orthorhombic C1 Si1 Zr2 [Pmc2₁]
functional: PBEsol
theoretical electronic band gap: 0.00 eV

CuPt-ordered In₂PAs
functional: HSE06
theoretical electronic band gap: 0.81 eV

cubic Ba1 Hf1 O6 Sr1 Ti1 [F-43m], -2.25% biaxial strain parallel to (001)
functional: r²SCANh
theoretical electronic band gap: 3.81 eV

ZnAl2PbO6 [P-6m2], on the lattice of ZnSc2PbO6
functional: HSE03
theoretical electronic band gap: 0.00 eV

tetragonal As2 Cu1 Mn3 [P4mm], uniaxially strained by +3.6% along [110]
functional: PBEsol
theoretical electronic band gap: 0.00 eV

As₂Se₃ (arsenic selenide), 2D sheet
functional: HSE06@PBE
theoretical electronic band gap: 1.23 eV

rhombohedral Al1 Ga1 O3 [R3c], -0.5% biaxial strain parallel to (0001)
functional: PBE
theoretical electronic band gap: 4.33 eV
experiment: Al1 Ga1 O3 (alloy, R-3c): band gap = 6.45 eV (film, XPS energy-loss onset)

BiAsO4 [Cmmm]
functional: PBEsol
theoretical electronic band gap: 0.00 eV

hexagonal Al2 N1 P1 [P-6m2]
functional: rev-vdW-DF2
theoretical electronic band gap: 0.40 eV

trigonal O8 Si2 Sn1 Ti1 [P3], at 4.5 GPa
functional: HSEsol
theoretical electronic band gap: 5.42 eV

hexagonal WS₂ (tungsten disulfide) [P6₃/mmc], uniaxially strained by +2.4% along [11-20]
functional: rSCAN
theoretical electronic band gap: 0.94 eV
experiment: unstrained WS2 (2H, P63/mmc): band gap = 1.35 eV (bulk)

P-gold(I) bromide, uniaxially strained by +1% along [100]
functional: PBE+D3
theoretical electronic band gap: 1.53 eV

trigonal Mg2 Sb2 Sr1 [P-3m1]
functional: r2SCAN
theoretical electronic band gap: 1.34 eV

rutile-type cobalt fluoride, -4.5% biaxial strain parallel to (001)
functional: HSEsol
remark: doubtful: the step to a band edge, which was taken from another method's bands, may not hold here
theoretical electronic band gap: 4.66 eV

t-tellurium, uniaxially strained by +1% along [1-100]
functional: HSE06
theoretical electronic band gap: 0.39 eV
experiment: unstrained Te (hexagonal, P3121): band gap = 0.32 eV (electrical conductivity)

monoclinic Cd4 Mg1 S3 Se2 [Cm]
functional: PBE0@PBE
theoretical electronic band gap: 1.58 eV

Ga4SeS3 [P3m1], +1.5% biaxial strain in the (0001) plane, other dimensions held
functional: HSE06@PBE
theoretical electronic band gap: 1.90 eV

orthorhombic C4 Si3 Zr1 [Pmm2], same cell size and shape as GeSi₃C₄
functional: rev-vdW-DF2
theoretical electronic band gap: 0.00 eV

monoclinic Al1 As3 In4 N2 [C2]
functional: PBE
theoretical electronic band gap: 0.00 eV

rhombohedral Br1 Cl1 Li1 Na1 [R3m], +1.5% biaxial strain parallel to (0001)
functional: PBE0@PBE
theoretical electronic band gap: 6.39 eV

monoclinic Co1 Fe2 Pd1 [P2/m]
functional: PBE
theoretical electronic band gap: 0.00 eV

orthorhombic As1 P1 Ru1 [Pmn2₁], uniaxially strained by -1.5% along [001]
functional: PBEsol
theoretical electronic band gap: 0.42 eV
experiment: unstrained As1 P1 Ru1 (phase not stated): optical gap = 0.8 eV (298 K, approximate, sintered powder, diffuse reflectance)

FeVO3 [R3c]
functional: PBEsol
theoretical electronic band gap: 0.00 eV

cubic Ag1 Au2 Ni1 [F-43m], same cell size and shape as Cu₂NiAg
functional: PBE
theoretical electronic band gap: 0.00 eV

rhombohedral Be1 Cu4 O6 [R-3m]
functional: optB88-vdW
theoretical electronic band gap: 0.00 eV

orthorhombic Ag3 Cu1 S2 [Ibam]
functional: PBE+D3(BJ)
theoretical electronic band gap: 0.77 eV
experiment: Ag3 Cu1 S2 (tetragonal, I41/amd): band gap = 1.05 eV (298 K, direct, approximate value)

tetragonal Ba2 O6 Ti1 Zr1 [P4mm]
functional: LDA
theoretical electronic band gap: 2.43 eV
experiment: Ba2 O6 Ti1 Zr1 (alloy, Pm-3m): band gap = 3.3 eV (diffuse reflectance)

monoclinic P1 S3 Sn1 [C2/m]
functional: HSE06@PBE
theoretical electronic band gap: 1.40 eV

NbMo3Se8 [Pmm2], -2.25% biaxial strain in the (001) plane, other dimensions held
functional: PBE+D3(BJ)
theoretical electronic band gap: 0.00 eV

orthorhombic Se8 Sn1 W3 [Pmm2]
functional: PBE+D3(BJ)
theoretical electronic band gap: 0.00 eV

Ba2ZrPbO6 [I4/m], +1.6% biaxial strain in the (001) plane
functional: LDA
theoretical electronic band gap: 2.30 eV

monoclinic Mo4 Se3 Te5 [Pm], (001)-plane biaxial strain: -3%, cell clamped out of plane
functional: rev-vdW-DF2
theoretical electronic band gap: 0.54 eV